Simulation summary

Formula	Space group	System	Method	Remark	Result	experiment
zinc-blende CdTe	-	uniaxial [111] strain of -1%	PBE+D3(BJ)	-	E_strained − E_unstrained 0.523 meV per atom; uniaxial stress (tension positive) -0.457 GPa	-
Ti2Sn2ReSe10	-	2D sheet	DFT (LDA)	-	net magnetization 0.00 μB/atom	-
ordered InSe0.75S0.25	P3m1	P3m1-type order, 0% pairs of dissimilar atoms	DFT (LDA)	doubtful: the gap is so narrow that the bands may be inverted	direction-averaged hole mass mh (harmonic mean) 0.075 m0	-
M'-type GdTaO4	-	-	CHGNet 0.3.0 (machine-learned potential)	without LO-TO splitting	highest optical phonon frequency at Γ 772 cm^-1	-
LaGd3O6	P3m1	-	RPBE+U	-	direction-averaged hole mass mh (harmonic mean) 1.152 m0; maximum spin magnetic moment on a single atom 6.835 Bohr magnetons	-
Ga2Al4AsPSb4	P3m1	-2.4% biaxial strain in the (0001) plane	PBE0@PBE	-	theoretical VBM–CBM gap 1.43 eV	-
ordered GaTe0.5Se0.5	P-6m2	uniaxial [1-100] strain of -1%	HSE06@PBE	-	theoretical lowest direct band-gap energy E_dir 0.773 eV	GaTe0.5Se0.5 (alloy, monoclinic, C2/m): band gap 1.8 eV (nanostructure, photoluminescence)
BN	Fmm2	uniaxial [100] strain of +2.4%	DFT-HSE06	-	theoretical lowest direct band-gap energy E_dir 5.846 eV	BN (hexagonal (layered), P63/mmc): smallest direct gap 6.42 eV (film, 300 K, photocurrent excitation spectroscopy)
NaInS2	R-3m	on the lattice of NaBiS2	DFT-PBE	doubtful	frequency of the lowest Γ-point optical mode (negative values denote imaginary frequencies) 111.9 cm^-1	-
WMo2	P-3m1	biaxially strained by -0.5% in the (0001) plane	DFT-PBEsol	-	frequency of the lowest Γ-point optical mode (negative values denote imaginary frequencies) 181.0 cm^-1	-
Ir5NiGe3Si3	Imm2	on the lattice of Co5NiGe3Si3	DFT-PBEsol	-	density of states N(E) averaged over approximately EF ± 0.4 eV 0.522 states/eV per atom	-
Zr2Si4C3Ge3	P3m1	-	DFT-PBE	-	theoretical VBM–CBM gap 0.00 eV	-